First-principles data

When the (11-20) facet of TiP-type HfAs (P63/mmc) (3.8 Å film) is calculated with DFT-r2SCAN, the calculated band gap is 0.00 eV.
When TaSiC2 (R3m) is calculated with DFT (LDA), the calculated band gap is 0.00 eV.
We ran B3LYP on the (0001) facet of MoPb2 (P6222) (12.6 Å film) and found that its calculated band gap is 0.00 eV.
When CsKAgSbCl6 (F-43m) is calculated with DFT-PBEsol, the calculated band gap is 1.10 eV.
As measured, TiO2 (Pbcn) has a band gap of 3.18 eV (powder, nanostructure, valence-loss EELS and UV-VIS diffuse reflectance). We ran r2SCAN+rVV10 on the (001) surface of TiO2-II (Pbcn) (12.2 Å film) and found that its calculated band gap is 2.82 eV.
We ran HSE06@PBE on the (100) facet of Ga2AlSb3 (Imm2) (8.7 Å film) and found that its calculated band gap is 1.24 eV.
When the (010) facet of GaAl4As5 (Cm) (8.0 Å film) is calculated with DFT-PBE, the calculated band gap is 1.16 eV.
In the lab, bulk Fe (phase not stated) shows a band gap of 0 eV (a metal, no gap). When the (0001) facet of hcp iron (P63/mmc) (3.8 Å film) is calculated with DFT-PBE (remark: doubtful), the calculated band gap is 0.00 eV.
We ran DFT-PBE on the (11-20) facet of Ti2PBr (P-6m2) (10.0 Å film) and found that its calculated band gap is 0.00 eV.
When GeHf4SnN8 (Pm) is calculated with DFT-HSE06, the calculated band gap is 2.30 eV.
We ran DFT-PBEsol on a (001) film of NaTl (about 8 Å thick) and found that its calculated band gap is 0.00 eV.
In the lab, bulk NaYbS2 (R-3m) shows a band gap of 2.7 eV (optical absorption). When the (11-20) facet of NaYbS2 (R-3m) (5.8 Å film) is calculated with DFT-PBEsol (remark: 4f levels left out), the calculated band gap is 1.77 eV.